## Zn7In5N8 in P3m1
r²SCAN results
density: 6.05 g/cm³
energy above competing phases: 49 meV/atom
cohesive energy: 3.04 eV/atom

## BaSrC3 in P21/m, (001) surface
r²SCAN+rVV10 results
surface energy: 0.70 J/m2

## La$_3$InO$_6$ in R$\bar{3}$
HSEsol results
volume: 16.4 Å³/atom

## Zr$_5$N$_6$ in C2/m
HSE results
calculated band gap: 0.00 eV

## Ca$_3$SiO$_5$ in I4/mcm
r²SCAN results
magnetic moment: 0.00 μB/atom

## SiSe$_2$ in C2/c
r²SCAN+D4 results
bulk modulus: 22 GPa

## Sr2ScTaSi2O10 in P-1, No. 2
HSE results
formation energy: -3.20 eV/atom

## CaLaAgHgO4 in P2/c
r²SCAN results
magnetic moment: 0.00 μB/atom

## LaCoSi in P2$_1$3, (210) facet, spin-restricted
r²SCAN results
work function: 3.36 eV
lab value: LaCoSi (P4/nmm): work function 2.7 eV

## W$_6$OBr$_3$Cl$_7$ in R32, (10$\bar{1}$7) facet
r²SCAN+rVV10 results
remark: perhaps lowered by a distortion
surface energy: 1.08 J/m2

## BaSrTaWO$_3$N$_3$ in Cc
r²SCAN+rVV10 results
density: 8.15 g/cm³
cohesive energy: 6.51 eV/atom

## KNa$_2$PO$_4$ in I$\bar{4}$2m
r²SCAN results
mean surface energy of the equilibrium shape: 0.49 J/m²
share of the equilibrium shape on its main form of face: 98 %
flatness of the equilibrium shape: 1.11
elongation of the equilibrium shape: 1
sphericity of the equilibrium shape: 0.85
formation energy of a 5 nm particle: -2.321 eV per atom

## InGaS$_3$ in P31c
HSE results
calculated band gap: 2.00 eV
lab value: InGaS3 (P61): band gap 2.73 eV (imaging spectroscopic ellipsometry)

## Ti$_6$RhGa in Pmna, neutral Ga-site vacancy (VGa), at the Ga-rich extreme
r²SCAN results
formation energy: 4.28 eV

## inverse spinel Mg$_2$SnO$_4$ in Imma
r²SCAN results
density: 4.76 g/cm³
energy above competing phases: 10 meV/atom
cohesive energy: 5.08 eV/atom
lab value: Mg2SnO4 (spinel, Fd-3m): density 4.864 g/cm³ (X-ray density)

## HfCoGe in Pnma
r²SCAN results
volume: 15.1 Å³/atom

## YPd$_4$Cu$_6$Au$_2$ in Cm, (011) facet
r²SCAN results
surface energy: 1.44 J/m2

## Ca$_3$Mg$_{21}$Mn$_4$O$_{32}$ in Cmmm, (110) facet
r²SCAN+U results
surface energy: 1.01 J/m2

## CaB2O4 in Pbcn
GGA-PBEsol results
mean surface energy of the equilibrium shape: 0.57 J/m²
share of the equilibrium shape on its main form of face: 39 %
flatness of the equilibrium shape: 1.81
elongation of the equilibrium shape: 1.13
sphericity of the equilibrium shape: 0.82
formation energy of a 5 nm particle: -2.704 eV per atom

## Zr$_2$TlB$_3$ in P$\bar{6}$m2, (0001) facet
r²SCAN results
work function: 4.26 eV

## Cu2Si2O5 in I212121
r²SCAN+U+rVV10 results
volume: 15.5 Å³/atom

## NaHoCd$_2$O$_4$ in Cmmm
an optimally tuned hybrid results
remark: 4f levels left out
calculated band gap: 2.36 eV

## CsCuAl2Se4 in Ima2
r²SCAN results
magnetic moment: 0.00 μB/atom

## Tl$_4$Cu$_{11}$Sn$_3$O$_{18}$ in C2/m
r²SCAN+U+rVV10 results
volume: 14.5 Å³/atom